PBEsol predicts that Mg2AgZn3 (R-3m) has a V/N of 16 A^3/atom.
LDA gives D019 Ni3Sn a V/N of 12 A^3/atom. In experiments on it, the volume is 12.89 Å³/atom (diffraction).
r2SCAN gives YNbO4 (P2/c) a V/N of 12 A^3/atom. Experimentally, YNbO4 (C2/c) has a volume of 12.36 Å³/atom (diffraction).
PET-OMat-S (machine-learned potential) predicts that LiCl (P6_3mc) has a V/N of 21 A^3/atom. When LiCl (Fm-3m) is measured, the volume is 17.00 Å³/atom (diffraction).
SevenNet-0 (machine-learned potential) gives InAl2P3 (Imm2) (under biaxial strain of +1.2% in the (001) plane) a V/N of 23 A^3/atom.
N12 gives IrPtAl2 (Cmmm) a V/N of 14 A^3/atom.
PBEsol predicts that Y3AuAl3Si2 (P-62m) has a V/N of 19 A^3/atom.
WC gives Li2BaS2 (I4/mmm) a V/N of 20 A^3/atom.
Stillinger-Weber (force field) predicts that Hg4SeS2Te (Pm) has a V/N of 28 A^3/atom.
PBEsol predicts that LaCo2GeP (I4mm) has a V/N of 16 A^3/atom.
PET-OMat-S (machine-learned potential) gives BeCdHgTe3 (P3m1) a V/N of 32 A^3/atom.
HSE06 gives Mg2Hg2ZnS5 (R3m) (under biaxial strain of -2.25% in the (11-20) plane) a V/N of 23 A^3/atom.
PBEsol gives VCu3Zn2 (P4/mmm) a V/N of 12 A^3/atom.
HSE06 predicts that tetragonal perovskite PbTiO3 has a V/N of 14 A^3/atom. In experiments on it, the volume is 12.62 Å³/atom (298 K, diffraction).
r2SCAN predicts that zinc-blende MnTe (remark: not the ground state) has a V/N of 32 A^3/atom. As measured, MnTe (P63/mmc) has a volume of 26.62 Å³/atom (diffraction).
PBEsol predicts that Ti6HfNb2In3 (Cmmm) has a V/N of 18 A^3/atom.
EAM (force field) predicts that Ta2W2Mo (I4mm) (+1% uniaxial strain along [100]) has a V/N of 17 A^3/atom.
LDA gives Cd2Sn2BiAs3 (C2) a V/N of 29 A^3/atom.
HSE06 gives MgCu2SiSeTe3 (Cm) (under biaxial strain of +0.75% in the (001) plane) a V/N of 27 A^3/atom.
PET-OMat-S (machine-learned potential) gives Nb5Pb (P2/m) a V/N of 19 A^3/atom.
LDA predicts that SnHgSe2 (P6_3mc) has a V/N of 27 A^3/atom.
LDA gives AuIn2 (Fm-3m) (under biaxial strain of +0.5% in the (110) plane) a V/N of 23 A^3/atom. Measurements on unstrained AuIn2 (Fm-3m) find a volume of 22.91 Å³/atom (diffraction).
EDIP (force field) predicts that 4H-SiC (under biaxial strain of -1.2% in the (0001) plane) has a V/N of 10 A^3/atom. Experiment gives unstrained SiC (R3m) a volume of 10.35 Å³/atom (diffraction).
r2SCAN+D3(BJ) predicts that TiSeTe (P6_3mc) has a V/N of 25 A^3/atom.
r2SCAN gives SrCaAu2Sn2 (P-3m1) a V/N of 26 A^3/atom.
r2SCAN gives Na3VO4 (I-42m) a V/N of 15 A^3/atom.
MACE-MPA-0 (machine-learned potential) predicts that antiperovskite Co3MgC has a V/N of 11 A^3/atom.
optB86b-vdW predicts that TaNi5 (P-62m) ([0001] axis strained uniaxially by -3%) has a V/N of 11 A^3/atom.
HSE06 gives BeHgZnS3 (Imm2) a V/N of 20 A^3/atom.
PBEsol predicts that KNaLiAs (R3m) has a V/N of 28 A^3/atom.
r2SCAN+D3(BJ)-ATM predicts that In2Mg (I4/mcm) has a V/N of 24 A^3/atom.
vdW-DF3-opt2 gives rhombohedral BaTiO3 (R3m) a V/N of 13 A^3/atom. As measured, it has a volume of 12.85 Å³/atom (diffraction).